First-principles data

PbTiO2Te (P4/mmm) was studied in DFT-LDA, where its volume equals 17.7 Å³ per atom.
Within DFT (PBE), HfZr2TiO8 (Pm) (-1.5% biaxial strain in the (010) plane) is found to have a volume of 11.3 Å³ per atom.
NbCd (Pmma) (-0.5% biaxial strain in the (001) plane) was studied in r2SCAN meta-GGA, where its volume equals 18.9 Å³ per atom.
HfNb3O8 (hafnium niobium oxide) (C2/m) was studied in PET-OMat-S (machine-learned potential), where its volume equals 12.5 Å³ per atom.
FeCo3PtNi3 (P-4m2) was studied in PET-OMat-S (machine-learned potential), where its volume equals 11.6 Å³ per atom.
the V-Ni compound V2Ni (Fm-3m) (at a pressure of 6 GPa) was studied in PET-OMat-S (machine-learned potential), where its volume equals 14.0 Å³ per atom.
Within DFT (PBE), Ru2GeSi (P21) is found to have a volume of 14.0 Å³ per atom.
Within SevenNet-0 (machine-learned potential), Li2TaNbO6 (lithium tantalum niobium oxide) (R-3) (+1% uniaxial deformation along [1-100]) is found to have a volume of 11.1 Å³ per atom.
Within r2SCAN meta-GGA, TaC (tantalum monocarbide) (P-62m) is found to have a volume of 12.2 Å³ per atom. In experiments on TaC (Fm-3m), the volume is 11.04 Å³/atom (diffraction).
Within PET-OMAD-S (machine-learned potential), HfZrSi2O8 (C222) (+1% uniaxial deformation along [100]) is found to have a volume of 11.3 Å³ per atom.
Within DFT (PBEsol), Zr2AgC (zirconium silver carbide) (P63/mmc) ((0001) biaxial strain, ε = +0.5%) is found to have a volume of 16.9 Å³ per atom.
Pd (palladium) (Fm-3m) was studied in CHGNet 0.3.0 (machine-learned potential), where its volume equals 15.4 Å³ per atom. Experimentally, it has a volume of 14.71 Å³/atom (diffraction).
Within MACE-MPA-0 (machine-learned potential), CdZnTe2 (cadmium zinc telluride) (Cm) is found to have a volume of 33.2 Å³ per atom.
Within DFT (PBEsol), W4FeNiB4 (tungsten iron nickel boride) (C2/m) ((100) biaxial strain, ε = -3%) is found to have a volume of 9.8 Å³ per atom.
Mo3WS5Se3 (P3m1) was studied in GFN1-xTB (tight binding) (remark: doubtful: it relaxed to a cell whose proportions differ from the given one's by over 8%), where its volume equals 18.2 Å³ per atom.
Within SevenNet-0 (machine-learned potential), PbTeO3 (lead(II) tellurite) (P21/m) (-2% uniaxial deformation along [010]) is found to have a volume of 18.0 Å³ per atom. In experiments on unstrained PbTeO3 (C2/c), the volume is 17.46 Å³/atom (295 K, diffraction).